First-principles data

Crystal	Space group	System	Theory	Remark	Result	measured
C19Cr2Fe3O19Sb2	P-1	-	LDA	doubtful	hole conductivity effective mass (directional harmonic mean) 3.972 m_e	-
HfW3C2N2	C2/m	-	LDA	-	D(E) averaged from about 0.2 eV below to about 0.2 eV above E_F 0.237 states/eV per atom	-
Cu3Rh2PtNi2	Cm	-	HSE06	-	total magnetic moment per atom 0.5 μB per atom	-
arsenic monoselenide	P21/c	pressurized to 4 GPa	rev-vdW-DF2	-	hole conductivity effective mass (directional harmonic mean) 0.526 m_e	-
AuGaCl4	I-4	-	PBEsol	without LO-TO splitting	top zone-centre optical mode 369 cm⁻¹	-
FeIrPdGa	F-43m	-	PBEsol	-	D(E) averaged from about 0.2 eV below to about 0.2 eV above E_F 0.935 states/eV per atom; average v_F 2.517 10⁵ m/s; spin polarization P close to the Fermi level -66.98 %; highest spin magnetic moment among all atomic sites 3.033 μB	-
W5MoN6	P3m1	-1% biaxial strain in the (0001) plane	r²SCAN+SOC	-	D(E) averaged from about 0.4 eV below to about 0.4 eV above E_F 0.626 states/eV per atom	-
Ti2WPt3	P3m1	pressurized to 3 GPa	r²SCAN-L	-	total magnetic moment per atom 0.2 μB per atom	-
ScVCu4Ga2	P4/mmm	-	MACE-MPA-0 (machine-learned potential)	not the ground state	atomic volume 14 A^3/atom	-
C7H3F2N	P21/m	pressurized to 3 GPa	rVV10	-	atomic volume 10 A^3/atom	C7H3F2N (P21/m) at ambient pressure: volume = 11.80 Å³/atom (172 K, diffraction)
ScMn2	Fd-3m	-	HSE06	doubtful: the cell isn't fully relaxed	D(E) averaged from about 0.2 eV below to about 0.2 eV above E_F 1.038 states/eV per atom; spin polarization P close to the Fermi level -79.77 %; highest spin magnetic moment among all atomic sites 3.643 μB	-
Mg4IrPtAl2	P-6m2	pressurized to 2 GPa	r2SCAN	-	unit-cell parameter a 4.302 Å; c-axis length 8.577 Å; theoretical density 6.504 g/cc; average nearest-neighbor distance ⟨d_NN⟩ 2.654 Å; shortest Al–neighbor distance in the first coordination shell 2.484 Å; maximum first-shell bond length around aluminum 2.484 Å	-
TaS2	R-3m	-3% uniaxial strain along [11-20]	BEEF-vdW	-	D(E) averaged from about 0.2 eV below to about 0.2 eV above E_F 0.505 states/eV per atom; average v_F 5.155 10⁵ m/s; strain energy 8.923 meV atom⁻¹; σ (uniaxial, tension positive) -4.547 GPa	-
Y2ScTiO6	R-3	-	r2SCAN	-	formation energy from the elements -3.7 eV atom⁻¹	-
Ta2MnS2Se4	P3m1	no spin	r²SCAN+rVV10	doubtful: it includes the strain energy of another functional's geometry	energy difference ΔE with respect to the ferromagnetically initialised state 1211 meV per Mn atom	-
Cs2LiAlH6	Fm-3m	-	PBEsol	without LO-TO splitting	top zone-centre optical mode 1339 cm⁻¹	-
Ni2Pd4Cu3In3	P3m1	-	r2SCAN	-	atomic volume 15 A^3/atom	-
IrNiAg3Ru2	Cm	-	HSE12	-	D(E) averaged from about 0.2 eV below to about 0.2 eV above E_F 0.374 states/eV per atom; spin polarization P close to the Fermi level -8.04 %; highest spin magnetic moment among all atomic sites 2.067 μB	-
alpha-beryllium chloride	Ibam	-	LDA+SOC	-	electron effective mass m* 0.64 m_e	-
HfGe	Immm	-	vdW-DF3-opt1	-	atomic volume 19 A^3/atom	-
CoTl2	Fddd	-	PBEsol+DMFT	-	largest long-lived d-shell local moment in the paramagnetic state 0.896 μB; largest instantaneous d-electron local moment 1.612 μB; mass enhancement factor 2.558	-
In4AlN4As	R3m	+2.4% uniaxial strain along [0001], other dimensions held	PBEsol	doubtful	strain energy 4.482 meV atom⁻¹	-
Nb3Si2	P4/mbm	pressurized to 5 GPa	PBEsol	-	atomic volume 15 A^3/atom	-
LaIrGa2	Cmcm	-	HSE06	-	D(E) averaged from about 0.2 eV below to about 0.2 eV above E_F 0.491 states/eV per atom	-
C26H12Br4GaS14	P21/m	+1.6% biaxial strain in the (001) plane, other dimensions held	r2SCAN	-	D(E) averaged from about 0.4 eV below to about 0.4 eV above E_F 0.057 states/eV per atom	-
W4ReMo3Sn4	Amm2	+1.5% biaxial strain parallel to (100), zero out-of-plane strain	PET-MAD-S 1.6 (machine-learned potential)	-	strain energy 7.149 meV atom⁻¹; average in-plane normal stress (+ tensile, − compressive) 3.928 GPa	-
Y2Ni3MnGe4	P-4m2	-	r2SCAN	doubtful	spin polarization P close to the Fermi level 1.49 %	-
Pb5SnS5Se	Pm	uniaxially strained by +1% along [100]	HSE06	-	calculated smallest valence-to-conduction band gap at the same k-point 0.692 eV	-
RhSnTe	P21/c	pressurized to 0.5 GPa	PET-OMat-S (machine-learned potential)	-	atomic volume 23 A^3/atom	-
wurtzite zinc telluride	P63mc	-	PBEsol	-	hole conductivity effective mass (directional harmonic mean) 0.228 m_e	ZnTe (zincblende, F-43m): hole mass = 0.6 m_e
HfFe2Ge	Fm-3m	-	r2SCAN	-	atomic volume 13 A^3/atom	-
Mg3Cu2O5	Immm	-	PBEsol	-	D(E) averaged from about 0.2 eV below to about 0.2 eV above E_F 0.219 states/eV per atom	-